Simulation summary

antifluorite K₂S, under uniaxial strain of +2% in the [111] direction
functional: PBE
volume per atom: 35 Å3/atom
experiment: unstrained K2S (Fm-3m): volume = 33.65 Å³/atom (diffraction)

MgAgAs-type LuPtSb
functional: PBEsol
Hill-averaged shear modulus GH: 55.01 GPa
E_VRH: 142.5 GPa
C11: 181.6 GPa
C12: 83.00 GPa
C44: 59.19 GPa
Poisson's ratio (Voigt–Reuss–Hill average): 0.295

PtS (space group P4₂/mmc), (001) biaxial strain, ε∥ = -4.5%, ε⊥ = 0
functional: r2SCAN
total energy per atom referenced to zero strain: 72.06 meV per atom
average in-plane stress (tensile positive): -15.07 GPa

CdMg₂N₂ (space group P-3m1)
functional: r2SCAN
remark: without LO-TO splitting
top zone-centre optical mode: 513 cm⁻¹

CaCN₂ (space group R-3m), (0001) biaxial strain, ε = +1.5%
functional: PBEsol
bulk modulus B: 69 GPa

Sc2InN3 (space group I4/mmm), +1.5% biaxial strain in the (001) plane
functional: PBEsol
remark: doubtful
mh* (harmonic average over directions): 0.380 m0

InAl₂Sb₃ (space group I-4m2)
functional: PBE0@PBE
calculated band gap: 2.1 eV

SrAg₂Si₂ (space group I4/mmm)
functional: PBEsol
bulk modulus B: 84 GPa

NiCuAl₂ (space group P4/mmm)
functional: r2SCAN
volume per atom: 12 Å3/atom

InAlP₂ (space group P-4m2), under uniaxial strain of -0.8% in the [110] direction
functional: HSE06
calculated band gap: 2.2 eV
experiment: Al0.5In0.5P (alloy, F-43m): smallest direct gap = 2.61 eV (film, 6e+17 carriers per cm³, p-type cladding layer in laser structure, photoreflectance)

zinc blende CdTe, (111) biaxial strain, ε = +1.5%
functional: PBEsol
total energy per atom referenced to zero strain: 3.246 meV per atom
average in-plane stress (tensile positive): 1.083 GPa

Al₂AsSb (space group P-4m2)
functional: PBEsol
C13: 46.40 GPa
C33: 91.83 GPa
C44: 42.18 GPa
Poisson's ratio (Voigt–Reuss–Hill average): 0.272
empirically predicted hardness HV: 5.008 GPa
polycrystalline longitudinal sound velocity: 5.144 km s⁻¹